{"formula": "monoclinic Li2SiSe3", "sg": "Cc, No. 9", "xc": "LDA", "remark": "doubtful", "hole mass (harmonic mean over directions) [m_e]": 0.606}
{"formula": "tetragonal LaAgOSe", "sg": "P4/nmm, No. 129", "xc": "PBEsol", "lattice constant a [Å]": 4.090, "lattice constant c [Å]": 9.153, "density [g/cm³]": 7.412, "mean distance to the nearest neighbour [Å]": 2.550, "observed": "a = 4.125, c = 9.3 Å"}
{"formula": "orthorhombic UCu2", "sg": "Cmcm, No. 63", "xc": "HSE06", "remark": "doubtful", "volume [Å³ per atom]": 18.2}
{"formula": "cubic PbZrO3", "sg": "Pm-3m", "xc": "r2SCAN+rVV10", "remark": "doubtful", "hole mass (harmonic mean over directions) [m_e]": 1.571}
{"formula": "Mn7InN2", "sg": "P4/mmm", "xc": "MACE-MPA-0 (machine-learned potential)", "lowest optical phonon at the zone centre (negative if imaginary) [cm⁻¹]": 92.57}
{"formula": "Cs2FeF5", "sg": "P4/mmm", "case": "on the lattice of Rb2FeF5", "xc": "r2SCAN", "largest spin moment on one atom [μB]": 4.208}
{"formula": "trigonal PbRu2S6", "sg": "P-31m, No. 162", "case": "at 4 GPa", "xc": "r2SCAN+SOC", "volume [Å³ per atom]": 18.1}
{"formula": "tetragonal VRuCo2", "sg": "P4/mmm, No. 123", "xc": "TM", "formation energy [eV per atom]": -0.13}
{"formula": "monoclinic Co2CuIn4", "sg": "C2/m, No. 12", "xc": "r2SCAN", "density of states within about 0.2 eV of the Fermi level [states/eV per atom]": 0.457, "spin polarisation near the Fermi level [%]": -28.97, "largest spin moment on one atom [μB]": 1.665}
{"formula": "L1₁-ordered PtCu", "case": "+0.8% biaxial strain in the (10-10) plane", "xc": "PET-OMAD-S (machine-learned potential)", "energy relative to the unstrained cell [meV/atom]": 1.761, "mean in-plane stress, positive in tension [GPa]": 2.588}
{"formula": "YC", "sg": "Fm-3m", "xc": "r2SCAN+SOC", "density of states within about 0.2 eV of the Fermi level [states/eV per atom]": 0.796, "mean Fermi velocity [10⁵ m/s]": 5.563, "energy relative to the Cmcm structure [meV/atom]": -52.81}
{"formula": "orthorhombic HfNiPb", "sg": "Pnma, No. 62", "xc": "PET-OMat-S (machine-learned potential)", "remark": "without LO-TO splitting", "highest zone-center phonon frequency [cm⁻¹]": 196}